{"formula": "NiPdIn2", "sg": "P4/mmm", "xc": "HSE06", "computed band gap [eV]": 0.00}
{"formula": "ordered Cs0.5Li0.5I", "sg": "P4/nmm, no. 129", "case": "uniaxial strain ∥ [001]: +3%, transverse dimensions constant", "xc": "HSE06", "computed band gap [eV]": 4.53}
{"formula": "PbFCl-type FLaS", "xc": "LDA", "computed band gap [eV]": 1.21, "experimental value": "optical gap 3.0 eV (tetragonal, PbFCl type, diffuse reflectance)"}
{"formula": "ordered In0.75Ga0.25As", "sg": "P-4m2, no. 115", "xc": "GW (G₀W₀@HSE06)", "computed band gap [eV]": 0.59, "experimental value": "In0.75Ga0.25As (alloy, F-43m): band gap 0.57 eV (12 K, band-to-band photoluminescence peak)"}
{"formula": "AgCaNaS4Sn", "sg": "I-4, no. 82", "xc": "HSE06", "computed band gap [eV]": 2.70}
{"formula": "Ge2Ta", "sg": "Fddd, no. 70", "xc": "MS2", "computed band gap [eV]": 0.00, "experimental value": "Ge2Ta (phase not stated): band gap 0 eV (metallic, no gap)"}
{"formula": "Ag2CdSiSSe3", "sg": "Cm", "case": "-1% biaxial strain in the (001) plane", "xc": "r2SCAN+rVV10", "computed band gap [eV]": 0.84}
{"formula": "Cu2HgSe3SnTe", "sg": "Cm, no. 8", "case": "ε_biax = -0.5% in the (010) plane", "xc": "HSE06", "remark": "doubtful", "computed band gap [eV]": 0.34}
{"formula": "B2AsP", "sg": "P3m1", "case": "3 + 3 superlattice", "xc": "r2SCAN", "computed band gap [eV]": 0.99}
{"formula": "chalcopyrite As2MgSn", "sg": "I-42d, no. 122", "xc": "HISS+SOC", "computed band gap [eV]": 1.59}
{"formula": "wurtzite SZn", "sg": "P63mc, no. 186", "case": "ε_biax = +1% in the (10-10) plane", "xc": "vdW-DF-cx", "computed band gap [eV]": 2.19, "experimental value": "unstrained SZn (2H, P63mc): band gap 3.91 eV (2 K, gap at Gamma)"}
{"formula": "AgCoCu3", "sg": "R3m, no. 160", "xc": "PBEsol+DMFT", "computed band gap [eV]": 0.00}
{"formula": "Au3Ti", "sg": "Pm-3m, no. 221", "xc": "HSE06", "computed band gap [eV]": 0.00}
{"formula": "InMgNO", "sg": "Pmc21, no. 26", "xc": "r2SCANh", "computed band gap [eV]": 1.66}
{"formula": "CuGa5Hf", "sg": "P4/mmm, no. 123", "xc": "HSE06", "computed band gap [eV]": 0.00}
{"formula": "AgCl6Cs2Ga", "sg": "Fm-3m, no. 225", "xc": "BEEF-vdW", "computed band gap [eV]": 1.26}
{"formula": "HfSe2Te2Ti", "sg": "P3m1, no. 156", "case": "constrained to the HfZrSe2Te2 lattice", "xc": "HSE06", "computed band gap [eV]": 0.30}
{"formula": "ordered Ge0.5Si0.5C", "sg": "P-4m2, no. 115", "case": "at 2 GPa", "xc": "WC", "computed band gap [eV]": 1.40}
{"formula": "Pd2ScZn3", "sg": "P4mm, no. 99", "xc": "HSE03", "computed band gap [eV]": 0.00}
{"formula": "Ag2Rb2Se4Ti", "sg": "C222, no. 21", "xc": "rMS-RPBEl", "computed band gap [eV]": 1.59}
{"formula": "Al2Ru3W", "sg": "P4/mmm, no. 123", "case": "ε_biax = +2% in the (100) plane", "xc": "r2SCAN", "computed band gap [eV]": 0.00}
{"formula": "AlLi2Pd", "sg": "F-43m, no. 216", "case": "constrained to the Li2AgAl lattice", "xc": "HSE06", "computed band gap [eV]": 0.00}
{"formula": "Pb3S2Se4Sn3", "sg": "P1, no. 1", "xc": "PBE0", "computed band gap [eV]": 1.22}
{"formula": "AlN7Sc6", "sg": "Immm, no. 71", "xc": "HISS", "computed band gap [eV]": 1.71}